Simulation summary

Task: estimate the DFT (r2SCAN) result for Y2Ge2O7 (P43212).
Answer: lattice constant a 6.814 Å, lattice constant c 12.41 Å, density 5.015 g/cm³ and mean distance to the nearest neighbour 1.836 Å
Measurements on Y2Ge2O7 (P43212) find a = 6.802, c = 12.376 Å (295 K, diffraction).